Ba<sub>2</sub>PdO<sub>2</sub>Cl<sub>2</sub> (I4/mmm, #139) / HSEsol / calculated E<sub>gap</sub> 0.5 eV
Rb<sub>2</sub>Mo<sub>3</sub>Se<sub>7</sub> (P321, #150) / r2SCAN meta-GGA / theoretical density 4.97 g/cm3 / E<sub>hull</sub> (compound itself excluded from the hull) 49 meV/atom / atomization energy per atom 3.85 eV/atom
GdPtAu4 (R3m) / r2SCAN meta-GGA / net spin moment 1.2 μB/atom
Na<sub>2</sub>Ti<sub>3</sub>Cl<sub>8</sub> (R-3m, #166) / r²SCAN+U+rVV10 / theoretical density 2.53 g/cm3 / E<sub>hull</sub> (compound itself excluded from the hull) 11 meV/atom
BaMg2Ga2N4 (Cm) / r2SCAN meta-GGA / enthalpy of formation -0.8 eV/atom
K<sub>2</sub>C<sub>3</sub>O<sub>4</sub>F<sub>6</sub> (C2/m, #12) / PBE0 / net spin moment 0.0 μB/atom
Tl2MnSe4 (I-42d) / r2SCAN meta-GGA / calculated minimum direct energy gap 0.82 eV
Li5Ni3Ga4 (P-3m1) / r2SCAN meta-GGA / net spin moment 0.0 μB/atom
LiAgSe (P1, #1) / HSE06 hybrid DFT / calculated minimum direct energy gap 1.46 eV
BaAg2(CN)4 (I4/mmm), compare: mixture / DFT (PBE) / band-gap energy calculated with the Perdew–Burke–Ernzerhof functional 1.83 eV
CsReO3S (Pnma) / r2SCAN meta-GGA / average volume per atom 23 Å3/atom
BaCaSbF (P21/c), no spin / r²SCAN+rVV10 / calculated E<sub>gap</sub> 0.9 eV
guyanaite (chromium oxyhydroxide) (Pmn2<sub>1</sub>, #31) / r2SCAN meta-GGA / theoretical density 4.53 g/cm3 / E<sub>hull</sub> (compound itself excluded from the hull) -19 meV/atom / atomization energy per atom 4.81 eV/atom; vs measured: CrO(OH) (bracewellite, Pnma): density 4.47 g/cm³ (single crystal)
HgReF<sub>6</sub> (P4/m, #83) / r2SCAN meta-GGA / theoretical density 5.75 g/cm3 / E<sub>hull</sub> (compound itself excluded from the hull) 121 meV/atom / atomization energy per atom 3.63 eV/atom
MgNi<sub>3</sub>B<sub>2</sub> (P6/mmm, #191), no spin / r2SCAN meta-GGA / enthalpy of formation -0.3 eV/atom
CaLaF<sub>5</sub> (I-4m2, #119) / r2SCAN meta-GGA / theoretical density 5.01 g/cm3 / E<sub>hull</sub> (compound itself excluded from the hull) 77 meV/atom / atomization energy per atom 5.80 eV/atom
SrTi(BO<sub>3</sub>)<sub>2</sub> (R-3, #148) / r²SCANh / calculated E<sub>gap</sub> 4.5 eV
Hg<sub>4</sub>CdO<sub>5</sub> (C2, #5) / HSE06 hybrid DFT / calculated minimum direct energy gap 1.45 eV
ErPt<sub>2</sub>Ge (Pnma, #62), no spin / DFT (PBE) / average volume per atom 18 Å3/atom
fluorite cadmium fluoride (Fm-3m, #225) / r²SCAN0 / calculated minimum direct energy gap 7.06 eV / theoretical density 6.49 g/cm3 / E<sub>hull</sub> (compound itself excluded from the hull) -903 meV/atom; vs measured: smallest direct gap 8.7 eV, density 6.39 g/cm³
Ra2BiTaO6 (P4/mmm) / HSE06 hybrid DFT / enthalpy of formation -2.4 eV/atom
CsAg5Te3 (P42/mnm) / r²SCAN+rVV10 / theoretical density 7.21 g/cm3 / E<sub>hull</sub> (compound itself excluded from the hull) -4 meV/atom / atomization energy per atom 3.03 eV/atom
Li<sub>3</sub>CuFe<sub>4</sub>O<sub>12</sub> (Immm, #71) / r2SCAN meta-GGA / enthalpy of formation -1.4 eV/atom
Tl<sub>4</sub>Cu<sub>3</sub>F<sub>12</sub> (P-1, #2) / DFT (PBE) / largest local moment 0.69 μ_B / volume magnetization μ<sub>0M</sub> 0.04 T / magnetic energy difference ΔE = E<sub>other</sub> − E<sub>FM</sub> (lowest-energy other order) -27 meV per magnetic atom
Ba<sub>2</sub>ZrGeO<sub>6</sub> (R-3m, #166) / r2SCAN meta-GGA / theoretical density 6.33 g/cm3 / E<sub>hull</sub> (compound itself excluded from the hull) 17 meV/atom / atomization energy per atom 6.10 eV/atom
CsKAu<sub>2</sub>Cl<sub>6</sub> (I-4m2, #119) / HSEsol / enthalpy of formation -1.1 eV/atom
LaIr3Pt2 (P6/mmm) / r2SCAN meta-GGA / net spin moment 0.0 μB/atom
K<sub>2</sub>FeScO<sub>4</sub> (I-4, #82) / r²SCAN+rVV10 / net spin moment 0.0 μB/atom
CdMnO<sub>2</sub> (P4/mmm, #123), double counting: following, kelvin: 600 / PBEsol+DMFT at 600 K / spectral weight on magnetic ions normalised to the total at the poorer edge of the DMFT energy gap, assigned 0 if there is no gap or a broad band sets it 0.0 %
CuCoF<sub>6</sub> (C2, #5) / r²SCAN+U / largest local moment 3.17 μ_B / volume magnetization μ<sub>0M</sub> 0.82 T
Rb<sub>5</sub>AgSe<sub>3</sub> (P6<sub>3</sub>/mmc, #194) / r2SCAN meta-GGA / enthalpy of formation -1.1 eV/atom
Ruddlesden–Popper Sr<sub>4</sub>Ti<sub>3</sub>O<sub>10</sub> / r2SCAN meta-GGA / theoretical density 5.06 g/cm3 / E<sub>hull</sub> (compound itself excluded from the hull) -1 meV/atom / atomization energy per atom 6.33 eV/atom